Ti3HfC4 in Cmmm, -3% biaxial strain in the (001) plane / GGA-PBEsol / calculated bandgap 0.00 eV
Li8SnGeO8 in Amm2, +1.5% shear strain between [010] and [001] / r²SCAN / calculated bandgap 3.94 eV
Hf2PdNi3Al2 in P3m1, -1.5% uniaxial deformation along [11-20] / GGA-PBEsol / calculated bandgap 0.00 eV
PtSi4 in Ccce, P = 5 GPa / r²SCAN / calculated bandgap 0.00 eV
La12PdAuIn4 in P-62m, -0.75% biaxial strain parallel to (0001) / GGA-PBEsol / calculated bandgap 0.00 eV
CdSc4Ir2 in R-3m / HSE03 / calculated bandgap 0.00 eV
TiHfCN in R3m, in the unit cell of VHfCN / GGA-PBEsol / calculated bandgap 0.00 eV
Co2Al2Cu in R3m / vdW-DF2 / calculated bandgap 0.00 eV
Na3Mn2AsO6 in C2/m, in the unit cell of Na3Mn2SbO6 / HSE / calculated bandgap 2.53 eV
KAg2AsO4 in I222 / HSE12s / calculated bandgap 1.91 eV
C16H8F6O6S2 in P-1, P = 1.5 GPa / GW (G₀W₀@PBE) / calculated bandgap 3.66 eV
SbF4 in P1 / r²SCAN+D3(BJ) / calculated bandgap 4.11 eV
InGaAlTe4 in P-42_1m, ordered P-4 structure with 33% unlike-atom pairs / HSE / calculated bandgap 0.00 eV
Ni8Sn3 in C2/m / MS0 / calculated bandgap 0.00 eV
Mg4GaSn5 in P4/mmm / MS-PBEl / calculated bandgap 0.00 eV
BiTaSe4 in Pnna / B1WC / calculated bandgap 0.51 eV
W2Mo2CrN5 in P3m1, -1.5% uniaxial strain along [0001] / PBEsol+DMFT / calculated bandgap 0.00 eV
MgZrPd2 in P4/mmm / HSE / calculated bandgap 0.00 eV
ZrTiPd2Si4 in Pm, -1.5% biaxial strain parallel to (001) / GGA-PBEsol / calculated bandgap 0.00 eV
SnPt3S4Se4 in P3m1, P = 1 GPa / GGA-PBEsol / calculated bandgap 0.00 eV
USiS in P4/nmm, (001)-plane biaxial strain: +2.4%, cell clamped out of plane / GGA-PBEsol / calculated bandgap 0.00 eV
PdCu2In2 in R-3m / LDA / calculated bandgap 0.00 eV
Cs2LiFeCl6 in Fm-3m / HSE (remark: not the ground state) / calculated bandgap 2.86 eV
C14H24Sn2 in C2/m / optB88-vdW / calculated bandgap 4.48 eV
InB4P3As2 in R3m / HSE / calculated bandgap 0.00 eV
rutile-type silicon(IV) oxide / HSE06@PBE / calculated bandgap 7.52 eV; vs lab value: optical gap = 8.75 eV (single crystal, 290 K, optical absorption threshold)
Ca6Cd2N in Fm-3m, -1% biaxial strain in the (111) plane / HSE / calculated bandgap 0.00 eV
Pb2Sn2CdS5 in R3m / HSE / calculated bandgap 0.49 eV
titanium(II) selenide in Pnma, +1.6% uniaxial deformation along [001] / HSE / calculated bandgap 0.00 eV
Fe7Co2Al3 in Cm / HSE / calculated bandgap 0.00 eV
BaCaPb in Pnma, P = 3 GPa / r²SCAN / calculated bandgap 0.44 eV
Mo3S4Se2 in Cm, +3% biaxial strain parallel to (001) / M05-2X / calculated bandgap 3.57 eV